revPBE predicts that LiV$_{3}$O$_{8}$ (space group No. 11) has a theoretical band gap of 1.5 eV. DFT (PBE) gives vacancy-ordered double perovskite Cs$_{2}$TeBr$_{6}$ an atomic volume of 40 A^3/atom. Experiment gives Cs2TeBr6 (Fm-3m) a volume of 35.85 Å³/atom (diffraction). rVV10 predicts that RbBa$_{2}$P$_{5}$O$_{15}$ (space group No. 7) has an atomic volume of 15 A^3/atom. In the lab, it shows a volume of 14.94 Å³/atom (173 K, diffraction). DFT (PBEsol) gives chalcopyrite CuAlS$_{2}$ an atomic volume of 18 A^3/atom. As measured, it has a volume of 18.38 Å³/atom (diffraction). revPBE gives Ti3GeC2 (space group P63/mmc) (remark: without LO-TO splitting) an ω$_{max}$(Γ) of 648 cm^-1. Experiment gives it a highest zone-centre phonon of 664 cm⁻¹ (highest Raman-active mode, A1g, Raman spectroscopy). MS2 predicts that Heusler Ni$_{2}$NbGa (space group No. 225) has a lattice parameter a of 5.919 Å. As measured, Ni2NbGa (Fm-3m) has a = 5.956 Å (experimental value quoted from Waki et al.). revPBE+D3 gives PtAs2 (space group Pa-3) a speed of sound for longitudinal waves of 5.12 km/s, a transverse acoustic velocity of 2.94 km/s and a Debye characteristic temperature of 371 K. In experiments on it, the Debye temperature is 325 K (approximate). BLYP predicts that epsilon-FeSi (space group P213) has an atomic volume of 12 A^3/atom.